DFT results

PBE run on CoNi4Si10 (space group R-3m) finished: enthalpy of formation = -0.39 eV/atom
PBE run on ψ-Au3In2 (remark: doubtful: it includes the strain energy of another functional's geometry) finished: enthalpy of formation = -0.15 eV/atom
r2SCAN run on Zr4TiO10 (space group R-3m) (remark: doubtful: it includes the strain energy of another functional's geometry) finished: enthalpy of formation = -3.55 eV/atom
r2SCAN run on MoPt9 (space group P-6m2) finished: enthalpy of formation = -0.03 eV/atom
PBE+U run on GdPd3P (space group P4/nmm) finished: enthalpy of formation = -0.88 eV/atom
MACE-MPA-0 (machine-learned potential) run on PbSn3O8 (space group Cmmm) finished: enthalpy of formation = -1.60 eV/atom
PET-OMAD-S (machine-learned potential) run on PtAuSn8 (space group C222) finished: enthalpy of formation = -0.22 eV/atom
PBEsol run on MgCd2BeS4 (space group P3m1) finished: enthalpy of formation = -0.84 eV/atom
PBE run on Sn2GeSiO8 (space group Cmmm) (remark: doubtful: it includes the strain energy of another functional's geometry) finished: enthalpy of formation = -1.64 eV/atom
SCAN run on W3VSe2Te6 (space group Pm) (remark: doubtful: it includes the strain energy of another functional's geometry) finished: enthalpy of formation = -0.22 eV/atom
LAK run on Sb2AlP2As (space group P3m1) (remark: doubtful: it includes the strain energy of another functional's geometry) finished: enthalpy of formation = -0.02 eV/atom
PBE run on Ru2Nb3N5 (space group R-3m) finished: enthalpy of formation = -0.33 eV/atom
PBEsol run on Ca2MgPbGe2 (space group I-4) finished: enthalpy of formation = -0.31 eV/atom
PET-OMat-S (machine-learned potential) run on Ta3TiSi4 (space group Pm-3m) finished: enthalpy of formation = -0.17 eV/atom
PBEsol run on Ga6AsSb5 (space group Cm) finished: enthalpy of formation = -0.13 eV/atom
PBE+D3 run on In3GaN4 (space group P-43m) finished: enthalpy of formation = -0.09 eV/atom
BLYP run on CuScNF (space group P3m1) finished: enthalpy of formation = -1.60 eV/atom
vdW-DF-cx run on D022 HfAl3 finished: enthalpy of formation = -0.39 eV/atom
optB88-vdW run on double perovskite Cs2AgInBr6 (space group Fm-3m) finished: enthalpy of formation = -1.50 eV/atom
PBE run on PbSi5C3Ge3 (space group P3m1) (remark: doubtful: it includes the strain energy of another functional's geometry) finished: enthalpy of formation = 0.19 eV/atom
LDA run on SbB2As3 (space group P-3m1) finished: enthalpy of formation = 0.24 eV/atom
SCAN run on MgLaYO4 (space group I4mm) finished: enthalpy of formation = -3.52 eV/atom
revPBE run on Co2FeMg (space group Fm-3m) finished: enthalpy of formation = 0.07 eV/atom
vdW-DF-C09 run on WHfSe2Te2 (space group P-6m2) finished: enthalpy of formation = -0.50 eV/atom
PBE+D3(BJ) run on Ga4Se3S (space group P-6m2) finished: enthalpy of formation = -0.59 eV/atom
MACE-MPA-0 (machine-learned potential) run on Nd2O2S (space group P-3m1) finished: enthalpy of formation = -3.19 eV/atom; vs measured: formation enthalpy = -1734 kJ/mol, or -3.594 eV/atom (powder, average of compiled experimental values)
PBEsol run on Sn3Ge3N8 (space group Pm) (remark: doubtful: it includes the strain energy of another functional's geometry) finished: enthalpy of formation = 0.05 eV/atom
r2SCAN run on NbMoCu6 (space group P-6m2) finished: enthalpy of formation = 0.27 eV/atom
PET-MAD-S 1.6 (machine-learned potential) run on PbCd2F6 (space group I4/mmm) finished: enthalpy of formation = -2.52 eV/atom
PBE run on TiGe (space group P6_3/mmc) finished: enthalpy of formation = -0.15 eV/atom
LDA run on Au6CTe (space group P-6m2) finished: enthalpy of formation = 0.96 eV/atom
SevenNet-l3i5 (machine-learned potential) run on NbMo (space group Pm-3m) finished: enthalpy of formation = -0.14 eV/atom